Formula	Space group	Case	Functional	Remark	Result	observed
B2 PdAl	-	-	DFT-LDA	-	density of states within about 0.2 eV of the Fermi level 0.311 states/eV per atom; mean Fermi velocity 9.973 10⁵ m/s; Drude plasma energy (mean over directions) 8.200 eV; resistivity times mean free path, ρλ (mean over directions) 7.882 10⁻¹⁶ Ω m²	-
Zr3In2Al	P4/mmm	-	AM05	-	calculated band gap 0.00 eV	-
ZrSSe	P3m1	pressurized to 4.5 GPa	PET-OMat-S+D3(BJ) (machine-learned potential)	-	volume 21.1 Å³/atom	-
PbGeO4	Pnc2	-	PET-MAD-S 1.6 (machine-learned potential)	without LO-TO splitting	highest zone-center phonon 722 cm-1	-
GdCuO2	P63/mmc	pressurized to 1.5 GPa	DFT (PBEsol)	-	magnetic moment 1.75 μB/atom	-
AcSBr	P4/nmm	-	PET-MAD-S 1.6 (machine-learned potential)	-	lowest optical phonon at the zone centre (negative if imaginary) 47.77 cm⁻¹	-
LiNa2BiCl6	R3	-	DFT (PBEsol)	-	static dielectric constant 12.8	-
Hf2Zr3Cu	P4/mmm	-	PET-OMat-S (machine-learned potential)	-	lowest optical phonon at the zone centre (negative if imaginary) 51.04 cm⁻¹	-
ordered Al0.6In0.4P0.8Sb0.2	P1	-	rev-vdW-DF2	doubtful: it includes the strain energy of another functional's geometry	energy of mixing from In5P4Sb and Al5P4Sb in the I-4 structure 4.848 meV/atom	-
InAl2As3	Imm2	-1.2% biaxial strain in the (001) plane	PET-MAD-S 1.6 (machine-learned potential)	-	lowest optical phonon at the zone centre (negative if imaginary) 69.17 cm⁻¹; mean lattice thermal conductivity at 300 K 25.82 W/(m K); mean lattice thermal conductivity at 300 K with a single isotope of each element 25.88 W/(m K)	-
FePtCu2	P4mm	-	r2SCAN+rVV10	-	density of states within about 0.2 eV of the Fermi level 0.475 states/eV per atom; mean Fermi velocity 5.488 10⁵ m/s; spin polarisation near the Fermi level -40.24 %; largest spin moment on one atom 3.171 μB	-
Sn2Pb3Se2Te3	R3m	-	AM05	doubtful: it includes the strain energy of another functional's geometry	formation energy -0.39 eV/atom	-
Y3RhIn2Al3	P-62m	-	DFT (PBEsol)	-	volume 21.3 Å³/atom	-
ZrSn2S3Se3	P3m1	-	rVV10	-	elastic constant C13 14.68 GPa; elastic constant C33 35.57 GPa; elastic constant C44 7.69 GPa; Poisson's ratio (Hill average) 0.273	-
BaCdPt2O6	Amm2	-	DFT-LDA	doubtful: it includes the strain energy of another functional's geometry	formation energy -1.41 eV/atom	-
Zn2Hg4Se5Te	P3m1	(10-10)-plane biaxial strain: +1%	HISS	-	volume 28.0 Å³/atom	-
Cs2HfCl6	Fm-3m	-	DFT (PBEsol)	-	calculated band gap 4.08 eV	optical gap = 5.6 eV (powder, photoluminescence excitation maximum of the intrinsic 375 nm emission)
TiMoRu	P4/nmm	-	MS-B86bl	-	density of states within about 0.2 eV of the Fermi level 0.707 states/eV per atom	-
Sb2Te3	I41md	-	DFT (PBEsol)	-	volume 33.5 Å³/atom	Sb2Te3 (R-3m): volume = 31.97 Å³/atom (302 K, diffraction)
half-Heusler VCoGe	-	-	DFT (r2SCAN)	-	formation energy -0.39 eV/atom	-
BaCaPdO4	P2/m	-	DFT (PBEsol)	-	bulk modulus 95 GPa	-
SrCa2Au	P4mm	-	BLYP	-	formation energy -0.51 eV/atom	-
PbZn2CdSe2Te2	Cm	-	DFT (PBEsol)	-	mean distance from Cd to its 4 nearest neighbours 2.807 Å; mean distance from Zn to its 4 nearest neighbours 2.581 Å	-
TaRuNiCu	Pmmm	-	hybrid DFT (HSE06)	-	density of states within about 0.2 eV of the Fermi level 0.136 states/eV per atom	-
Cd2Hg4STe5	P3m1	under uniaxial strain of +1% in the [1-100] direction	DFT (r2SCAN)	-	lattice constant a 4.602 Å; lattice constant c 22.32 Å; density 6.940 g/cm³; mean distance to the nearest neighbour 2.768 Å; shortest distance from S to its first shell of neighbours 2.538 Å; longest distance from S to its first shell of neighbours 2.743 Å	-
In3Ga2Al2As7	I-4m2	-	DFT-LDA	doubtful: it includes the strain energy of another functional's geometry	formation energy -0.29 eV/atom	-
YPd	Cmcm	under uniaxial strain of +1.2% in the [010] direction	MACE-MPA-0 (machine-learned potential)	-	volume 23.0 Å³/atom	-
CaLaNi	I4mm	-	rSCAN	-	volume 27.7 Å³/atom	-
TaMo3	P4/nmm	-	hybrid DFT (HSE06)	-	density of states within about 0.2 eV of the Fermi level 0.296 states/eV per atom	-
CuNbO3	C2/m	+2.4% biaxial strain in the (001) plane	HLE17	-	calculated smallest direct gap 1.189 eV	unstrained CuNbO3 (C2/m): smallest direct gap = 2.09 eV (powder, diffuse reflectance)
ZrRuRhGa	F-43m	+2.25% shear strain between [110] and [001]	SevenNet-l3i5 (machine-learned potential)	-	energy relative to the unstrained cell 1.274 meV/atom; shear stress 1.151 GPa	-
ordered Mg0.25Zn0.25Hg0.5Se0.25Te0.75	Pmm2	-	DFT (PBEsol)	-	bulk modulus 44 GPa	-